Computed values

Calculations on Ca6SiO8 (Fm-3m) with Boltzmann equation in r²SCAN yield a r2SCAN BTE coherent share of κ_lat at 300 K of 6.94 %, a max-to-min anisotropy ratio of the phonon thermal conductivity at 300 K from r²SCAN BTE calculations of 1.00, a lattice contribution to the thermal conductivity along the least conducting axis at 300 K, calculated by solving the BTE with the r²SCAN functional of 7.65 W m⁻¹ K⁻¹, a mean ratio of phonon line width to phonon frequency at 300 K (DFT-BTE, r2SCAN) of 2.24 %, an orientation-averaged phonon thermal conductivity at 300 K from r²SCAN Boltzmann transport calculations of 7.65 W m⁻¹ K⁻¹ and a mean phonon thermal conductivity κ_ph at 300 K and 20 nm grain size calculated with the r2SCAN functional of 3.19 W m⁻¹ K⁻¹. With r2SCAN meta-GGA, we obtain for Ti3Bi2 (P4/nmm) a total magnetic moment per atom of 0.0 μB per atom. With r²SCAN+rVV10, we obtain for Ag3BiSe4 (C2/m) a V/N of 23 Å³ per atom. Calculations on CaGeO3 wollastonite (P-1) with r²SCAN with independent particles and HSE06's gap, where absorption reaches 1 per μm (remark: by direct transitions alone, 0.24 eV above the indirect gap) yield an E(α = 1 μm⁻¹) of 5.68 eV. With HSE06 hybrid DFT, we obtain for CsPt4O8 (C2/m) a formation energy per atom of -0.6 eV atom⁻¹. With r²SCAN+rVV10, we obtain for AlS (R3m) a V/N of 22 Å³ per atom. Calculations on LiCa2Nb3O10 (P21/c) with r2SCAN meta-GGA yield a volumetric mass density of 4.30 g/cc, a decomposition energy (negative if stable) of 32 meV/atom and a cohesive energy per atom of 6.39 eV atom⁻¹. With r2SCAN meta-GGA, we obtain for trigonal SrGe2 a λ⟨ω²⟩ (r2SCAN, with any SOC correction) of 45 meV², a logarithmic moment ω_log of the Eliashberg spectral function at the r2SCAN level, after any spin-orbit correction of 12.8 meV and a thermodynamic critical magnetic field at 0 K of 0 mT. Calculations on wurtz-stannite AgCd2GaS4 with AMSET without the carriers' screening of phonons (r²SCAN's bands fitted to HSE06's, with spin-orbit coupling) yield a μ_n at 600 K from AMSET of 79 cm² V⁻¹ s⁻¹, an AMSET power factor at 600 K and optimal electron doping of 3.5 μW/(cm K²), a Seebeck coefficient calculated with AMSET at 600 K and an electron concentration of 10¹⁹ cm⁻³ of -183 μV/K, a peak dimensionless figure of merit for electron carriers at 600 K with an assumed phonon thermal conductivity κ_ph of 0.18, an AMSET-calculated n-type mobility at 600 K along the axis with the second-highest mobility of 77 cm² V⁻¹ s⁻¹ and an electron POP scattering rate at 600 K (undoped crystal) of 104.2 per ps. With full matrix elements in PBEsol, on HSE06's bands, we obtain for ruarsite (RuAsS) a μ_h from full matrix elements of 97 cm² V⁻¹ s⁻¹. With HSE06, intrinsic part, bands filled at 300 K, we obtain for PdPt4 (Immm) (remark: without its moments) a spin Hall conductivity (HSE06) of 1982 ħ/e S/cm and a SHC for spin along the spin-current direction (HSE06) of 608 ħ/e S/cm. Calculations on LiBeAs (P4/nmm) with r2SCAN meta-GGA yield a volumetric mass density of 3.49 g/cc, a decomposition energy (negative if stable) of -113 meV/atom and a cohesive energy per atom of 3.33 eV atom⁻¹. Experiment gives LiBeAs (P4/nmm) a density of 3.41 g/cm³ (ZrSiS type, single crystal). With r2SCAN meta-GGA, we obtain for Mo5As4 (I4/m) a r2SCAN resistivity of a square wire of width 8 nm at 300 K, including any spin-orbit correction of 30.8 μΩ cm, a τ_Drude (300 K, r2SCAN, SOC-corrected where applicable) of 9.4 fs, a r2SCAN Ziman electron-phonon resistivity at 77 K, SOC-corrected where applicable of 6.14 μΩ cm, an intraband plasma energy at the r2SCAN level of 3.36 eV, a temperature coefficient of the phonon-limited resistivity at 300 K (r2SCAN, with any spin-orbit correction) of 0.372 % per K and a resistivity along the most resistive direction divided by that along the least resistive (r²SCAN, any spin-orbit correction included) of 3.39. With r2SCAN meta-GGA, we obtain for CaPtTeO6 (P312) a K_0 of 115 GPa. With r²SCAN+rVV10, we obtain for L12 NbAl3 a volumetric mass density of 4.62 g/cc, a decomposition energy (negative if stable) of 166 meV/atom, a cohesive energy per atom of 4.81 eV atom⁻¹ and a density of states at the Fermi level of 0.49 per eV per atom. Experiment gives NbAl3 (DO22, I4/mmm) a density of 4.5 g/cm³ (approximate). Calculations on HfZr4O(010) surface (C2/c) with r2SCAN meta-GGA yield a surface energy per unit area of 1.9 J/m^2. Calculations on LiBiPd2O4 (P4/nmm) with HSE06 hybrid DFT yield a formation energy per atom of -1.1 eV atom⁻¹. With r²SCAN+rVV10, we obtain for wurtzite InAs a volumetric mass density of 5.60 g/cc, a decomposition energy (negative if stable) of 7 meV/atom and a cohesive energy per atom of 3.21 eV atom⁻¹. Measurements on InAs (zincblende, F-43m) find a density of 5.69 g/cm³ (300 K) and a cohesive energy of 600 kJ/mol (heat of atomization at 298 K, from thermochemical data). With r²SCAN with the coupling to phonons, we obtain for Sc3AlC4 (Cm) (spin-orbit: if heavy) a r2SCAN electronic specific heat coefficient γ, including any spin-orbit correction of 3.06 mJ/(mol K²). With r2SCAN meta-GGA, we obtain for GaTiTaO6 (P42nm) a computed band gap E_g of 2.3 eV. Calculations on Ti2CN (R-3m) with r2SCAN meta-GGA yield a photon-energy span of the hyperbolic band of 0.00 eV, a chroma of 8, a lightness in CIE L*a*b* colour space of 61, a CIELAB a* of 1, a colour coordinate b* of -8 and a minimum plasma frequency over polarization directions of 6.14 eV. Calculations on Mg4Nb2O9 (P-3c1) with r²SCAN+rVV10 yield a volumetric mass density of 4.44 g/cc, a decomposition energy (negative if stable) of -13 meV/atom and a cohesive energy per atom of 6.14 eV atom⁻¹. With r2SCAN meta-GGA, we obtain for ThAgSn2 (P4/mmm) a volumetric mass density of 9.48 g/cc, a decomposition energy (negative if stable) of 76 meV/atom, a cohesive energy per atom of 4.19 eV atom⁻¹ and a density of states at the Fermi level of 0.56 per eV per atom. With r²SCAN+rVV10, we obtain for the (001) surface of Li3Cd2In3 (Immm) a surface energy per unit area of 0.7 J/m^2. Calculations on CaLa4Si3O13 (P63) with r²SCAN with the gap of HSE06, with independent particles yield a largest principal refractive index in the long-wavelength limit of 1.83 and a single-oscillator energy E_0 of 11.5 eV. Calculations on Ag2ZnSiTe4 (I-4) with AMSET without the carriers' screening of phonons (r²SCAN's bands fitted to HSE06's, with spin-orbit coupling) yield a Seebeck coefficient calculated with AMSET at 600 K and an electron concentration of 10¹⁹ cm⁻³ of -253 μV/K and an electron POP scattering rate at 600 K (undoped crystal) of 40.2 per ps. With phonons alone in r²SCAN, at 300 K, we obtain for Zr3Nb2Ge3 (P63/mcm) a r2SCAN electron mean free path at 300 K, including any spin-orbit correction of 3.9 nm and a phonon contribution to the electrical resistivity at 300 K of 61.74 μΩ cm. Calculations on normal spinel MgAl2O4 with AFQMC on cohesion (with the RPA's size correction) yield a cohesive energy from auxiliary-field quantum Monte Carlo of 6.16 eV atom⁻¹ and a proportion of the cohesion energy arising from correlation effects of 29 %. In experiments on MgAl2O4 (Fd-3m), the cohesive energy is 6.101 eV per atom. Calculations on double perovskite Bi2NiMnO6 (P21/c) with r²SCAN+rVV10 yield a total magnetic moment per atom of 0.5 μB per atom. As measured, Bi2NiMnO6 (monoclinic rock-salt ordered double perovskite, C2) has a saturation moment per atom of 0.41 μB (ceramic, 5 K, SQUID magnetometry). Calculations on AuSb (P63/mmc) with r2SCAN meta-GGA yield a K_0 of 95 GPa. With ensemble Monte Carlo (on r²SCAN's valleys corrected by HSE06), we obtain for MgZn2S3 (Cmc21) a (v_peak − v_d(2E_peak))/v_peak for electrons of 39 %, a maximum of the electron velocity–field curve of 1.82 10⁷ cm/s, a field E at which electron v_d reaches 90% of v_max of 75 kV/cm, a longitudinal electron mobility (∥ E, Monte Carlo) of 380 cm² V⁻¹ s⁻¹, a field strength at which the electron drift velocity v_d peaks of 97 kV/cm and an average energy per electron in an electric field of 100 kV/cm of 0.355 eV. With r2SCAN meta-GGA, we obtain for C14 VBe2 a K_0 of 155 GPa.